Compound	Symmetry	System	Functional	Remark	Result	experimental value
MnPt7	Fm-3m	-	TPSS	not the ground state	DOS within ~0.2 eV of E<sub>F</sub> 1.212 states/eV per atom; spin polarization near the Fermi level 3.04 %; largest atomic spin magnetic moment 4.018 μB	-
rhombohedral Al<sub>2</sub>GaInO<sub>6</sub>	R-3, No. 148	-0.5% [0001] uniaxial strain	HISS	-	computed E<sub>g</sub>^dir 6.355 eV	-
tetragonal PbSr<sub>4</sub>S<sub>5</sub>	I4/mmm, No. 139	-	r2SCAN	-	computed bandgap energy 1.75 eV	-
VSi	P213	-	r2SCAN	-	crystal density 5.013 g/cc; ⟨d<sub>NN</sub>⟩ 2.378 Å; lattice parameter along the a axis 4.713 Å; V-site bond length averaged over the 13 nearest neighbours 2.697 Å	-
B19 PtV	-	-	optB88-vdW	-	volume per atom 14.3 Å^3/atom	PtV (P4/mmm): volume = 14.08 Å³/atom (diffraction)
PtCoO2	R-3m	+1.5% shear strain between [1-100] and [11-20]	PBEsol	-	electrical resistivity at 300 K 3.9 μΩ·cm	unstrained PtCoO2 (R-3m): resistivity = 1.82 μΩ cm (in the basal plane, 295 K, ion-beam-patterned bars)
hexagonal ZnPtBa	P-6m2, No. 187	-	PBEsol	without LO-TO splitting	highest Γ-point phonon frequency 184 cm^-1	-
orthorhombic MgGeAsP	I2<sub>1</sub>2<sub>1</sub>2<sub>1</sub>, No. 24	-	r²SCAN+D3(BJ)	-	direction-averaged optical dielectric constant 9.067; isotropically averaged refractive index n(λ → ∞) 3.011	-
B19 IrW	-	ε<sub>biax</sub> = -0.75% in the (100) plane	HSE06	without LO-TO splitting	highest Γ-point phonon frequency 196 cm^-1	-
hexagonal Co<sub>3</sub>HoB<sub>2</sub>	P6/mmm, No. 191	+1.5% [11-20] uniaxial strain	HSE06	doubtful	DOS within ~0.2 eV of E<sub>F</sub> 0.171 states/eV per atom; spin polarization near the Fermi level 8.60 %	-
tetragonal NiPtFe	I4mm, No. 107	ε<sub>biax</sub> = +0.8% in the (110) plane	MS1	-	DOS within ~0.2 eV of E<sub>F</sub> 0.607 states/eV per atom; mean Fermi velocity ⟨v<sub>F</sub>⟩ 5.174 10⁵ m/s; spin polarization near the Fermi level -41.39 %; largest atomic spin magnetic moment 3.060 μB; strain-induced change in total energy 1.200 meV atom⁻¹; average in-plane stress (tensile positive) 1.964 GPa	-
orthorhombic PbBa<sub>2</sub>F<sub>6</sub>	Immm, No. 71	ε<sub>biax</sub> = -0.8% in the (010) plane	HSE06	-	volume per atom 18.9 Å^3/atom	-
trigonal Ag<sub>2</sub>Au<sub>2</sub>CaBa	P-3m1, No. 164	pressurized to 2 GPa	SevenNet-l3i5 (machine-learned potential)	-	frequency of the lowest Γ-point optical mode (negative values denote imaginary frequencies) 44.98 cm^-1	-
cubic NbHf<sub>3</sub>C<sub>4</sub>	Pm-3m, No. 221	-	LAK	-	DOS within ~0.2 eV of E<sub>F</sub> 0.173 states/eV per atom	-
tetragonal Cd<sub>4</sub>SnSe<sub>5</sub>	I-4, No. 82	ε<sub>biax</sub> = +3% in the (001) plane	LDA	-	volume per atom 29.7 Å^3/atom	-
orthorhombic TaWTiC<sub>3</sub>	Imm2, No. 44	-	HSEsol	-	computed bandgap energy 0.00 eV	-
HfSc2Ru3	P4/mmm	-	PBEsol	doubtful	electrical resistivity at 300 K 5.9 μΩ·cm	-
cotunnite hafnia	Pnma, No. 62	-	r2SCAN	-	frequency of the lowest Γ-point optical mode (negative values denote imaginary frequencies) 83.10 cm^-1	-
cubic MoCr	Fd-3m, No. 227	-	HSE06	-	computed bandgap energy 0.00 eV	-
tetragonal Pd<sub>3</sub>Pt<sub>2</sub>	I4/mmm, No. 139	-	LDA	-	DOS within ~0.2 eV of E<sub>F</sub> 1.957 states/eV per atom	-
monoclinic Ba<sub>2</sub>CN<sub>2</sub>BrI	Cm, No. 8	pressurized to 3 GPa	r2SCAN	-	frequency of the lowest Γ-point optical mode (negative values denote imaginary frequencies) 61.27 cm^-1; direction-averaged optical dielectric constant 3.539; isotropically averaged refractive index n(λ → ∞) 1.881	-
trigonal TiSi<sub>4</sub>C<sub>5</sub>	P3m1, No. 156	-	PBEsol	-	elastic modulus C<sub>13</sub> 78.49 GPa; elastic modulus C<sub>33</sub> 471.6 GPa; elastic modulus C<sub>44</sub> 32.58 GPa; ν<sub>H</sub> 0.312	-
tetragonal Sr<sub>2</sub>TeF<sub>2</sub>	I4/mmm, No. 139	-	PBEsol	-	elastic modulus C<sub>13</sub> 31.44 GPa; elastic modulus C<sub>33</sub> 81.25 GPa; elastic modulus C<sub>44</sub> 22.19 GPa; ν<sub>H</sub> 0.278; longitudinal sound speed in the polycrystalline material 4.107 km s⁻¹; v<sub>t</sub> (polycrystal) 2.277 km s⁻¹	-
tetragonal Al<sub>3</sub>IrCo<sub>2</sub>	P4/mmm, No. 123	-	HSE06	-	K<sub>0</sub> 181 GPa	-
C54 TiGe2	Fddd	-2% biaxial strain in the (100) plane	r2SCAN	-	frequency of the lowest Γ-point optical mode (negative values denote imaginary frequencies) 95.10 cm^-1	-
In5NP4	R3m	+1.5% uniaxial strain along [0001]	SevenNet-0 (machine-learned potential)	-	frequency of the lowest Γ-point optical mode (negative values denote imaginary frequencies) 34.25 cm^-1	-
orthorhombic CuLa<sub>2</sub>Si	Pmmm, No. 47	-	optB88-vdW	-	computed bandgap energy 0.00 eV	-
NiCuSn4	P4/mmm	-	SevenNet-0 (machine-learned potential)	-	polycrystalline shear modulus in the Voigt-Reuss-Hill approximation 13.48 GPa; aggregate Young's modulus Y (VRH) 37.73 GPa; elastic modulus C<sub>11</sub> 82.55 GPa; elastic modulus C<sub>12</sub> 59.12 GPa; elastic modulus C<sub>13</sub> 48.93 GPa; elastic modulus C<sub>33</sub> 85.82 GPa	-
K2AgSb	Cmcm	-	LAK	-	volume per atom 35.5 Å^3/atom	K2AgSb (C2221): volume = 33.97 Å³/atom (diffraction)
NbPdGe	P-6m2	-	PBEsol	-	electrical resistivity at 300 K 38.5 μΩ·cm	-
cubic Ni<sub>5</sub>Ta	F-43m, No. 216	-	LDA	-	DOS within ~0.2 eV of E<sub>F</sub> 0.712 states/eV per atom	-
La2Cr4Si3GeC2	I4mm	-	MACE-MPA-0 (machine-learned potential)	doubtful: the cell and its end members may not have kept one structure	formation energy referenced to the P4/mmm phases of LaCr<sub>2</sub>Si<sub>2</sub>C and LaCr<sub>2</sub>Ge<sub>2</sub>C 1.793 meV atom⁻¹	-